Simulation summary

Cu₄Ga₃InO₈ in No. 12, -0.8% biaxial strain in the (001) plane | LDA | V/N: 11 Å^3/atom
dimanganese phosphide in No. 189, no spin | PBE | V/N: 11 Å^3/atom [lab value: Mn2P (P-62m): volume = 12.26 Å³/atom (diffraction)]
CuPt-ordered GaAlAs2 in R3m | PBE | V/N: 24 Å^3/atom
FeNb₂Ru in No. 123 | PBE | V/N: 15 Å^3/atom
stannite Cu₂HgSiTe₄ in No. 121 | PBEsol | V/N: 28 Å^3/atom
ordered In₀.₇₅Ga₀.₂₅Sb in No. 6 | MACE-MPA-0+D3(BJ) (machine-learned potential) | V/N: 33 Å^3/atom
calcium thiogallate in No. 66, -1.5% uniaxial strain along [100] | PBEsol | V/N: 21 Å^3/atom [lab value: unstrained CaGa2S4 (P21/c): volume = 22.55 Å³/atom (270 K, diffraction)]
HfN₃W₂ in No. 139 | PBEsol | V/N: 10 Å^3/atom
AlCo₂CuO₄ in No. 12, at 12 GPa | PET-OMAD-S (machine-learned potential) | V/N: 9 Å^3/atom
Hf₂N₅Ti₂Zr in No. 44 | PBEsol | V/N: 11 Å^3/atom
Co2PdSi6 in P-3m1 | PBEsol | V/N: 13 Å^3/atom
Cd₂MgO₄Zn in No. 8, -1.5% uniaxial strain along [100] | PBEsol | V/N: 14 Å^3/atom